First-principles data

crystal & symmetry & system & method & remark & result & observed \\
\hline
CaZn$_{2}$As$_{2}$(10$\bar{1}$2) slab & P$\bar{3}$m1 & top layer half a layer of Ca, then Zn & r²SCAN & - & γ$_{surf}$ 0.73 J/m2 & - \\
In$_{2}$Ti$_{2}$O$_{7}$ & C2/m & hole trapped by its own lattice distortion & r²SCAN & - & E$_{ST}$ 0.47 eV; level energy relative to the VBM (E − E$_{VBM}$) 1.70 eV; energy cost of the lattice distortion 1.23 eV; hopping barrier 0.32 eV & - \\
Ba$_{2}$AlNbO$_{6}$ (barium aluminum niobate) & Fm$\bar{3}$m & Si at the Al position, in the growth environment that most promotes this defect & r²SCAN with HSE06 band edges & further charges may be stable & formation energy at the VBM for charge state +1 -1.00 eV; formation energy at the VBM for charge state 0 2.87 eV & - \\
zircon-type ZrSiO$_{4}$ & - & migration of the As interstitial, triply positive & r²SCAN & - & migration energy along [0 0 1] 1.34 eV; 3D migration energy E$_{m}$ (upper bound) 1.44 eV & - \\
Sr$_{3}$B$_{2}$S$_{6}$ & C2/c & Cl at the S position, Wyckoff site 8f, x = 0.22, y = 0.31, z = 0.78, optimal growth conditions for forming this defect & r²SCAN with HSE06 band edges & - & E$_{form}$ (E$_{F}$ at midgap) 1.51 eV & - \\
Sn3O4 & P21/c & C on O's site, site 4e at 0.23 0.68 0.5 & HSE & - & E(4+/2+) - E$_{VBM}$ 0.32 eV; E$_{CBM}$ - E(4+/2+) 2.19 eV; E(2+/+) - E$_{VBM}$ 0.50 eV; E$_{CBM}$ - E(2+/+) 2.01 eV; E(-/2-) - E$_{VBM}$ 2.11 eV; E$_{CBM}$ - E(-/2-) 0.39 eV & - \\
Pd$_{2}$Te$_{3}$(10$\bar{1}$0) slab & P$\bar{3}$m1 & top layer 3 Te, then 4 Pd & r²SCAN+rVV10 & - & mean of the two principal surface stresses (tension positive) 2.2 N/m & - \\
fergusonite yttrium niobate & C2/c & Cl at the O position, frac. coords [0.16, 0.29, 0.66], Wyckoff symbol 8f & r²SCAN with HSE06 band edges & further charges may be stable & emission linewidth at 300 K for hole capture by the 0 charge state 0.64 eV & - \\
ordered Ba$_{0.75}$Sr$_{0.25}$O & Cmmm & Sr self-interstitial & r²SCAN with HSE06 band edges & further charges may be stable & E$_{CBM}$ - E(2+/+) 0.01 eV; E(+/0) - E$_{VBM}$ 3.40 eV; E$_{CBM}$ - E(+/0) 0.00 eV & - \\
Ba3In4Sn4 & Immm & (100) surface, ending in Ba3In4Sn4 over Ba3In4Sn4 & r²SCAN & - & mean of the two principal surface stresses (tension positive) -0.1 N/m & - \\
Sc$_{2}$SeS$_{2}$ & Immm & Zr at the Sc position & r²SCAN with HSE06 band edges & - & E(+/0) - E$_{VBM}$ 1.88 eV; E$_{CBM}$ - E(+/0) 0.24 eV; E(0/-) - E$_{VBM}$ 2.12 eV; E$_{CBM}$ - E(0/-) 0.01 eV & - \\
4H-silicon carbide & - & pair made of Be at the Si position and vanadium at the Si position & r²SCAN & - & E$_{b}$ ($\mathrm{Be_{Si}}^{-}$ + $\mathrm{V_{Si}}^{+}$ → ($\mathrm{Be_{Si}}$–$\mathrm{V_{Si}}$)$^{0}$, isolated defects minus complex) 0.72 eV; E$_{b}$ ($\mathrm{Be_{Si}}^{-}$ + $\mathrm{V_{Si}}^{0}$ → ($\mathrm{Be_{Si}}$–$\mathrm{V_{Si}}$)$^{-}$, isolated defects minus complex) 1.43 eV; E$_{b}$ ($\mathrm{Be_{Si}}^{2-}$ + $\mathrm{V_{Si}}^{0}$ → ($\mathrm{Be_{Si}}$–$\mathrm{V_{Si}}$)$^{2-}$, isolated defects minus complex) 0.38 eV & - \\
wurtzite beryllium oxide & - & F at the O position & HSE & further charges may be stable & E(+/-) - E$_{VBM}$ 7.82 eV; E$_{CBM}$ - E(+/-) 1.76 eV & - \\
LaMg$_{3}$Bi$_{3}$ & R$\bar{3}$ & Bi monovacancy, in the growth environment that most promotes this defect & r²SCAN+rVV10 with HSE06 band edges & - & formation energy at the VBM for charge state +3 2.24 eV; formation energy at the VBM for charge state +2 1.76 eV; formation energy at the VBM for charge state +1 1.47 eV; formation energy at the VBM for charge state 0 2.19 eV; formation energy at the VBM for charge state -1 3.25 eV & - \\
stannite-type Cu₂HgSnTe₄ & - & vacant mercury site & r²SCAN+rVV10 with HSE06 band edges & further charges may be stable & E(0/-) - E$_{VBM}$ 0.03 eV; E$_{CBM}$ - E(0/-) 0.36 eV; E(-/2-) - E$_{VBM}$ 0.10 eV; E$_{CBM}$ - E(-/2-) 0.29 eV & - \\
perovskite barium zirconium sulfide(100) slab & - & top layer 2 S, then Ba & r²SCAN+rVV10 & - & computed E$_{g}$,surf 1.07 eV & - \\
AlN (aluminum nitride) & P4$_{2}$/mnm & N-on-Al antisite, in the growth environment that most promotes this defect & r²SCAN with HSE06 band edges & - & formation energy at the VBM for charge state -4 23.33 eV & - \\
MgRhF$_{6}$(0001) slab & R$\bar{3}$ & top layer half a layer of Mg, then 3 F, from the bulk band edges & r²SCAN & - & ionisation energy 8.70 eV & - \\
ordered AlSb$_{0.5}$As$_{0.5}$(001) slab & I$\bar{4}$2d & top layer half a layer of Al, then SbAs & r²SCAN+rVV10 & - & displacement of surface aluminum atoms away from the middle of the slab -1.66 angstrom & - \\
1T''-vanadium ditelluride(10$\bar{1}$) slab & - & top layer Te, then V & r²SCAN+rVV10 & - & work function Φ 5.24 eV & VTe2 (P-3m1): work function 4.7 eV (film, 1 layer, (001) face, 300 K, synchrotron photoemission) \\
ordered CdTe$_{0.75}$S$_{0.25}$(100) slab & Pmm2 & top layer Cd$_{2}$Te$_{2}$, then Cd$_{2}$TeS, from the bulk band edges & r²SCAN+rVV10 & - & electron affinity (EA) 4.66 eV & - \\
alpha-magnesium sulfate(111) slab & - & top layer half a layer of Mg, then O, 2 O, S and MgO & r²SCAN & - & γ$_{surf}$ 0.66 J/m2 & - \\
columbite-type tin dioxide(010) slab & - & top layer 2 O, then Sn, from the bulk band edges & r²SCAN & - & electron affinity (EA) 5.84 eV & SnO2 (P42/mnm): electron affinity 4.9 eV \\
MgTe$_{2}$O$_{5}$ & Pbcn & Sb at the Te position, in the growth environment that most promotes this defect & r²SCAN with HSE06 band edges & further charges may be stable & formation energy at the VBM for charge state 0 1.47 eV; formation energy at the VBM for charge state -1 2.29 eV & - \\